First-principles data

ScN (space group P63/mmc), started as P63/mmc by PBE → bulk modulus K 188 GPa [experiment: ScN (Fm-3m): bulk modulus = 221 GPa (powder, synchrotron XRD in a diamond anvil cell to 53.9 GPa)]
cubic BaMoO3 by LDA → bulk modulus K 217 GPa
CoCu2 (space group C2/m, no. 12) by EAM (force field) → bulk modulus K 127 GPa
SnBeSe2 (space group R-3m, no. 166) by PET-OMat-S (machine-learned potential) → bulk modulus K 62 GPa
GaAlBi2 (space group Pmc21) by MACE-MPA-0 (machine-learned potential) → bulk modulus K 44 GPa
BaPbGe2O6 (space group P4/mmm, no. 123) by SevenNet-0 (machine-learned potential) → bulk modulus K 147 GPa
ordered Nb0.5Ta0.5C (space group P4/mmm, no. 123), lattice parameters set to ZrTaC2 values by r2SCAN → bulk modulus K 240 GPa
ThRu3Si2 (space group P6/mmm, no. 191) by PET-OMat-S (machine-learned potential) → bulk modulus K 194 GPa
CoCu (space group P-6m2) by EAM (force field) → bulk modulus K 141 GPa
NbSi5C6 (space group P3m1) by MACE-MPA-0 (machine-learned potential) (remark: doubtful: the cell is unstable against strain in DFT) → bulk modulus K 201 GPa
TiVCu3Cd3 (space group P4mm, no. 99) by SevenNet-0 (machine-learned potential) (remark: doubtful: it relaxed to a cell whose proportions differ from the given one's by over 8%) → bulk modulus K 92 GPa
HfTiSiGeO8 (space group I-4m2, no. 119) by MACE-MPA-0 (machine-learned potential) → bulk modulus K 207 GPa
MgZn4S4Se (space group R3m, no. 160) by PET-MAD-S 1.6 (machine-learned potential) → bulk modulus K 68 GPa
TaMoN2 (space group P3m1, no. 156) by PET-OMAD-S (machine-learned potential) → bulk modulus K 332 GPa
rock-salt lithium bromide (space group Fm-3m, no. 225) by PET-MAD-S 1.6 (machine-learned potential) → bulk modulus K 28 GPa [experiment: bulk modulus = 23.52 GPa (298 K, isothermal)]
ordered AlTe0.5Se0.5 (space group P3m1, no. 156) by rev-vdW-DF2 → bulk modulus K 27 GPa
HfSi3C4 (space group P3m1), on the lattice of TiSi3C4 by SevenNet-0 (machine-learned potential) → bulk modulus K 273 GPa
Zn2In2O5 (space group P63/mmc, no. 194) by SevenNet-0 (machine-learned potential) → bulk modulus K 137 GPa
AlTa5C6 (space group P-3m1, no. 164) by PET-OMat-S (machine-learned potential) → bulk modulus K 290 GPa
NbMo2 (space group I4/mmm, no. 139) by SevenNet-0 (machine-learned potential) → bulk modulus K 223 GPa
ordered InAs0.2Sb0.8 (space group Imm2, no. 44) by SevenNet-0+D3(BJ) (machine-learned potential) → bulk modulus K 43 GPa
cubic hafnia (space group Fm-3m, no. 225) by r2SCAN+rVV10 → bulk modulus K 283 GPa [experiment: HfO2 (PbCl2 type, Pnma): bulk modulus = 340 GPa]
fcc silver by GFN1-xTB (tight binding) → bulk modulus K 113 GPa [experiment: bulk modulus = 101.2 GPa (single crystal, from literature single-crystal elastic constants)]
rock-salt LaSe (space group Fm-3m) by LDA → bulk modulus K 83 GPa [experiment: bulk modulus = 74 GPa]
Sn7Se6Te (space group C2/m, no. 12) by PET-OMat-S (machine-learned potential) → bulk modulus K 43 GPa
wurtzite cadmium selenide by r2SCAN+D3(BJ) → bulk modulus K 54 GPa [experiment: bulk modulus = 53 GPa (wurtzite)]
W3AlC2 (space group P63/mmc, no. 194) by PBE → bulk modulus K 239 GPa
Sn2GeSiO8 (space group Cmmm, no. 65) by SevenNet-l3i5+D3(BJ) (machine-learned potential) → bulk modulus K 216 GPa
ordered Cs0.5Rb0.5F (space group P4/mmm, no. 123) by PBE → bulk modulus K 23 GPa
Ni3Sn2Bi2 (space group C2/m, no. 12) by PET-OMat-S (machine-learned potential) → bulk modulus K 80 GPa
rock-salt SrO (space group Fm-3m) by PBEsol → bulk modulus K 94 GPa [experiment: bulk modulus = 87.3 GPa (298 K, adiabatic)]
ScCu2GaO4 (space group P-3m1, no. 164) by r2SCAN → bulk modulus K 159 GPa